Simulation summary

Within r2SCAN, Cu₂CeSi₂ [I4/mmm, No. 139] is found to have a single-crystal elastic constant C33 of 198 GPa, a single-crystal elastic constant C44 of 90.9 GPa and a single-crystal elastic constant C66 of 68.0 GPa.
Within r2SCAN0, Nb₂K₄S₁₁ [Pca2₁, No. 29] (at the r2SCAN+rVV10 geometry) is found to have a theoretical energy band gap of 3.2 eV.
As measured, GaAgSe2 (I-42d) has a formation enthalpy of -239.4 kJ/mol (298 K, EMF). chalcopyrite GaAgSe₂ was studied in revTPSS, where its formation energy equals -0.4 eV atom⁻¹.
As measured, Cr2S3O12 (R-3) has a = 8.124, c = 21.944 Å (diffraction). Cr₂S₃O₁₂ [R-3, No. 148] was studied in BLYP, where its a-axis lattice constant equals 8.344 Å and its lattice constant c equals 22.479 Å.
As measured, Ag5CsTe3 (P42/mnm) has a = 14.672, c = 4.601 Å (diffraction). Within vdW-DF-cx, Ag₅CsTe₃ [P4₂/mnm, No. 136] is found to have an a-axis lattice constant of 14.500 Å and a lattice constant c of 4.509 Å.
Experiment gives PbCsBr3 (Pnma) a volume of 39.66 Å³/atom (293 K, diffraction). Within PBE, orthorhombic PbCsBr₃ is found to have a V/N of 42 Å³ per atom.
In the lab, CoTiSb (F-43m) shows a longitudinal speed of sound of 5.691 km/s (half-Heusler, ceramic), a transverse speed of sound of 3.23 km/s (half-Heusler, ceramic) and a Debye temperature of 417 K (half-Heusler, from elastic constants, sound velocity measurement). half-Heusler CoTiSb was studied in r2SCAN+D3, where its longitudinal sound velocity equals 6.02 km/s, its S-wave velocity VS equals 3.39 km/s and its Debye temperature θD equals 441 K.
Measurements on SmK3As2S8 (C2/c) find a band gap of 2.2 eV (UV/vis/NIR spectroscopy). Within r2SCAN+D3, SmK₃As₂S₈ [C2/c, No. 15] (remark: 4f levels left out) is found to have a theoretical energy band gap of 2.0 eV.
Experiment gives La2ZrS5 (Pnma) a volume of 21.71 Å³/atom (100 K, diffraction). Within rev-vdW-DF2, La2ZrS5 [Pnma] is found to have a V/N of 22 Å³ per atom.
In the lab, Cr2FeS4 (Fd-3m) shows a volume of 17.85 Å³/atom (diffraction). daubréelite (Cr₂FeS₄) was studied in LDA, where its V/N equals 15 Å³ per atom.
In the lab, ZnSe (F-43m) shows a band gap of 2.67 eV (zincblende). ZnSe (r²SCAN-relaxed geometry) was studied in B3LYP, where its theoretical direct band gap equals 2.63 eV.
In the lab, ThS2 (Pnma) shows a formation enthalpy of -626.3 kJ/mol (298 K). PbCl2-type ThS₂ [Pnma, No. 62] was studied in optB86b-vdW, where its formation energy equals -2.1 eV atom⁻¹.
chalcopyrite MnGeAs₂ was studied in LDA, where its a-axis lattice constant equals 5.643 Å and its lattice constant c equals 10.778 Å.
When NbI5 (P-1) is measured, a = 7.591, b = 10.322, c = 6.977 Å (X-ray diffraction, on the paper's own axes). Within PBE+D3, NbI₅ [P-1, No. 2] is found to have an a-axis lattice constant of 6.957 Å, a b lattice parameter of 7.531 Å, a lattice constant c of 10.229 Å, an interaxial angle alpha of 108.92 deg, a beta of 90.87 deg and a γ of 116.38 deg.
In experiments on MgO (Fm-3m), the electronic permittivity is 2.95 (rocksalt, single crystal, 295 K, infrared reflectance). Within PBE0, MgO is found to have an ε∞ of 2.95.
CrLiGe₂O₆ pyroxene was studied in HSE06, where its theoretical direct band gap equals 4.76 eV.
Experimentally, NiPS3 (C2/m) has an optical gap of 1.8 eV (roughly, the onset of absorption above weak d–d peaks, between 10 and 400 K, by spectroscopic ellipsometry, on a single crystal). NiPS₃ [C2/m, No. 12] was studied in HSE06+D3 (remark: D3 may have made this false), where its theoretical energy band gap equals 2.9 eV.
Measurements on Ge (Fd-3m) find a bulk modulus of 75 GPa (diamond, 300 K). diamond-cubic Ge [Fd-3m] was studied in r2SCAN+D4, where its bulk modulus equals 73 GPa.
AuLa [Pnma, No. 62] was studied in rev-vdW-DF2, where its formation energy equals -0.8 eV atom⁻¹.
CuHgSe₂O₆ [P2₁/c, No. 14] was studied in rev-vdW-DF2, where its formation energy equals -0.7 eV atom⁻¹.
In the lab, YAlO3 (P63/mmc) shows a volume of 12.34 Å³/atom (diffraction). YAlO3 [Pnma] was studied in B3LYP, where its V/N equals 10 Å³ per atom.
Experiment gives Ba2InSbSe5 (Cmc21) a = 4.305, b = 18.968, c = 13.034 Å (153 K, diffraction, on the paper's own axes). Within r2SCAN+D4, Ba2InSbSe5 [Cmc21] is found to have an a-axis lattice constant of 4.308 Å, a b lattice parameter of 19.093 Å and a lattice constant c of 13.203 Å.
Within HSEsol, helvite (Mn₄Be₃Si₃O₁₂S) (remark: in its own antiferromagnetic order) is found to have a net spin moment of 0.0 μB/atom.
Measurements on ZnKF3 (Pm-3m) find a = 4.055 Å. cubic perovskite ZnKF₃ was studied in optB88-vdW, where its a-axis lattice constant equals 4.082 Å.